DFT results

We ran r2SCAN+D3(BJ) on orthorhombic silicon(IV) selenide (Ibam) and found that its enthalpy of formation is -0.49 eV/atom. In the lab, it shows a formation enthalpy of -180 kJ/mol, or -0.61 eV/atom (298 K, thermochemical tables). We ran GGA-PBEsol on Sr2HfZrO6 (P4/m) (remark: without LO-TO splitting) and found that its highest optical phonon frequency at Γ is 780 cm^-1. When stannous oxide (Pmn2_1) ((010)-plane biaxial strain: -3%) is calculated with HSE03, the calculated band gap Eg is 1.88 eV. Measurements on unstrained SnO (P4/nmm) find a band gap of 0.7 eV (indirect, optical absorption). When ScBi2FeO6 (R3) ((0001)-plane biaxial strain: -0.5%) is calculated with CHGNet 0.3.0 (machine-learned potential), the E_strain is 0.397 meV/atom and the mean biaxial stress (tension positive) is -0.976 GPa. When Na5SrCaP3 (I-4m2) is calculated with PET-OMat-S+D3(BJ) (machine-learned potential), the volume per atom is 24.5 A^3/atom. We ran SevenNet-l3i5 (machine-learned potential) on niobium monoarsenide (I4_1md) (in the NbP lattice) and found that its C44 is 75.19 GPa, its Hill-averaged Poisson ratio is 0.369, its speed of sound (longitudinal, polycrystalline) is 6.745 km/s, its polycrystalline transverse sound velocity is 3.073 km/s and its θD from elastic constants is 408.2 K. Experiment gives unstrained NbAs (Weyl semimetal phase, I41md) a Debye temperature of 450 K (single crystal, calorimetric, thermal relaxation calorimetry). We ran GGA-PBEsol on sodium cobalt oxide (Pmmn) and found that its highest spin moment of any atom is 1.520 μB. We ran PET-OMAD-S (machine-learned potential) on Lu3ZrN4 (Pm-3m) and found that its G_Hill is 162.4 GPa, its Young's modulus (Voigt–Reuss–Hill average) is 389.4 GPa, its C11 is 435.3 GPa, its C12 is 105.9 GPa, its C44 is 160.8 GPa and its Hill-averaged Poisson ratio is 0.199. We ran GGA-PBEsol on CaPbNb2O6 (P4/mmm) and found that its density of electronic states g(E) within roughly 0.2 eV on either side of the Fermi level is 0.330 states/eV per atom. When Ni5Zn4Ga (P4/m) (-1.2% [001] uniaxial strain) is calculated with GGA-PBE, the volume per atom is 12.2 A^3/atom. We ran GGA-PBE on Cd3InAlO6 (R3m) and found that its calculated band gap Eg is 0.15 eV. When a 2D form of elemental phosphorus (biaxial strain ε∥ = +1.6%) is calculated with vdW-DF-C09, the E_vac − E_CBM is 4.17 eV.